Simulation summary

* t-sodium thiophosphate: DFT-r2SCAN cell volume per atom 21.3 Å³ per atom; vs expt.: volume 21.44 Å³/atom (300 K, diffraction)
* CsErZnTe3 (Cmcm): DFT-PBE cell volume per atom 37.2 Å³ per atom; vs expt.: volume 35.01 Å³/atom (153 K, diffraction)
* Cs2Sb (Pnma, no. 62): PBE+D3 cell volume per atom 47.5 Å³ per atom; vs expt.: volume 46.27 Å³/atom (diffraction)
* MnAl2O4 spinel (Fd-3m): revPBE cell volume per atom 10.3 Å³ per atom
* alpha-GeSe (Pnma): MACE-MPA-0 (a learned potential that was trained on PBE), at its own relaxed structure and not DFT's cell volume per atom 24.4 Å³ per atom; vs expt.: volume 22.91 Å³/atom (diffraction)
* ScSI (Pmmn, no. 59): DFT-PBE cell volume per atom 33.6 Å³ per atom
* hexagonal close-packed osmium: PBEsol, at 300 K with vibrations, on the crystal relaxed again in that cell volume per atom 14.0 Å³ per atom; vs expt.: volume 13.98 Å³/atom (diffraction)
* chalcopyrite zinc germanium arsenide (I-42d, no. 122): vdW-DF2 cell volume per atom 25.8 Å³ per atom; vs expt.: volume 22.40 Å³/atom (diffraction)
* Cs5P5Se12 (P-4, no. 81): vdW-DF-cx cell volume per atom 32.3 Å³ per atom; vs expt.: volume 33.46 Å³/atom (292 K, diffraction)
* Ni13Nd3B2 (P6/mmm, no. 191): DFT-PBE cell volume per atom 13.4 Å³ per atom; vs expt.: volume 13.14 Å³/atom (diffraction)
* B32 lithium aluminide: PET-OMATPES (a learned potential that was trained on r²SCAN), at its own relaxed structure and not DFT's cell volume per atom 15.7 Å³ per atom
* CuAl2-type diiron boride: AM05 cell volume per atom 8.6 Å³ per atom; vs expt.: volume 9.24 Å³/atom (diffraction)
* defect chalcopyrite In2HgTe4: optB86b-vdW cell volume per atom 35.4 Å³ per atom; vs expt.: volume 33.81 Å³/atom (diffraction)
* rubidium carbonate (Rb2CO3) (P21/c, no. 14): HSE06+D3 cell volume per atom 17.2 Å³ per atom; vs expt.: volume 17.97 Å³/atom (diffraction)
* delafossite copper indium oxide: r²SCAN+rVV10 cell volume per atom 13.5 Å³ per atom; vs expt.: volume 13.60 Å³/atom (diffraction)
* Ag5CsTe3 (P42/mnm, no. 136): r²SCAN+rVV10 cell volume per atom 27.0 Å³ per atom; vs expt.: volume 27.51 Å³/atom (diffraction)